Calculated properties

Calculations on ZrPt2Zn [No. 123] with HSE12s yield a density of states within about 0.2 eV of the Fermi level of 0.374 states/eV per atom, a mean Fermi velocity of 6.051 10⁵ m/s, a shear modulus (Hill average) of 64.61 GPa, a Young's modulus (Hill average) of 173.8 GPa, an elastic constant C11 of 236.2 GPa and an elastic constant C12 of 161.2 GPa. In experiments on CuNi2Sn (Fm-3m), the volume is 13.05 Å³/atom (diffraction). Calculations on CuNi2Sn [No. 123] with GGA-PBEsol yield a volume of 12.8 Å³ per atom. Calculations on ZrSi2Ge3 [No. 156] with GGA-PBEsol yield a formation energy of 0.21 eV per atom. Calculations on ordered Ga0.25Al0.625In0.125N [No. 6] with r²SCAN yield a mean electronic relative permittivity of 4.787 and a long-wavelength refractive index (mean over directions) of 2.188. With PET-MAD-S 1.6 (machine-learned potential), we obtain for BaW2S6 [C2/m] a shear modulus (Hill average) of 19.24 GPa, a Young's modulus (Hill average) of 51.58 GPa, a Poisson's ratio (Hill average) of 0.340, a longitudinal speed of sound in a polycrystal of 3.960 km/s, a transverse speed of sound in a polycrystal of 1.949 km/s and an elastic Debye temperature of 221.7 K. With r²SCAN, we obtain for ordered In0.4Ga0.6N [No. 44] a lowest optical phonon at the zone centre (negative if imaginary) of 92.86 cm⁻¹. Calculations on Al2CO [No. 166] (+1% biaxial strain in the (11-20) plane) with r²SCAN yield a lowest optical phonon at the zone centre (negative if imaginary) of 150.4 cm⁻¹. Calculations on MgVPd2 [No. 123] with GGA-PBEsol (remark: without LO-TO splitting) yield a highest zone-center phonon of 286 cm⁻¹.